HSE12s gives orthorhombic copper germanium selenide (+0.5% biaxial strain in the (010) plane) a mean atomic volume of 22 Å³/atom. Experimentally, unstrained Cu2GeSe3 (Cc) has a volume of 21.48 Å³/atom (293 K, diffraction).
r2SCAN predicts that zinc-blende indium nitride has a mean atomic volume of 16 Å³/atom. In the lab, InN (P63mc) shows a volume of 15.39 Å³/atom (diffraction).
PBEsol gives Zn2SnGeP4 (space group I-4) (remark: without LO-TO splitting) a highest-frequency Γ mode without LO–TO splitting of 367 cm-1.
MN15-L predicts that RbH (space group P63/mmc) has a calculated minimum direct band gap of 2.445 eV. As measured, RbH (Fm-3m) has a band gap of 4.91 eV (powder, optical transmission).
BEEF-vdW gives SrGaAs (space group P3m1) a ΔEf of -0.7 eV/atom.
BEEF-vdW predicts that Al4TiGeO10 (space group Amm2) has a mean atomic volume of 10 Å³/atom.
vdW-DF3-opt2 predicts that CsAgS (space group P63/mmc) has a direction-averaged hole mass mh (harmonic mean) of 0.188 m_e.
PBEsol gives LaPd5P (space group P4/mmm) a room-temperature resistivity of 33 μΩ-cm.
PBEsol predicts that TiPt3 (space group I4/mmm) has a mean density of states in a window of roughly ±0.2 eV centred on EF of 0.614 states/eV per atom and a mean magnitude of the group velocity on the Fermi surface of 3.276 10⁵ m/s.
MACE-MPA-0 (machine-learned potential) gives HfCrC (space group P3m1) a mean atomic volume of 13 Å³/atom.
HSE06 gives barium zincate (BaZnO2) (space group Cmcm) (-1.5% biaxial strain in the (001) plane) a mean atomic volume of 15 Å³/atom. Measurements on unstrained BaZnO2 (P3121) find a volume of 16.84 Å³/atom (diffraction).
HSE06 predicts that MgNb2Si2 (space group P4/mbm) (on the lattice of MgMo2Si2) has a calculated band gap of 0.0 eV.
PBEsol predicts that WPt5Al4 (space group P4/mmm) has a ΔEf of -0.8 eV/atom.
PBEsol gives Cu2Ge (space group Fm-3m) a lowest zone-centre optic mode frequency (negative when imaginary) of 149.0 cm-1.
rev-vdW-DF2 predicts that selenium (Se) (space group P3_121) (+2.25% shear strain between [11-20] and [0001]) (remark: without LO-TO splitting) has a highest-frequency Γ mode without LO–TO splitting of 198 cm-1. Measurements on unstrained Se (P3221) find a highest zone-centre phonon of 237 cm⁻¹ (Raman-active A1 mode).
HSE06 gives Al3N2P (space group I-4m2) (remark: without LO-TO splitting) a highest-frequency Γ mode without LO–TO splitting of 680 cm-1.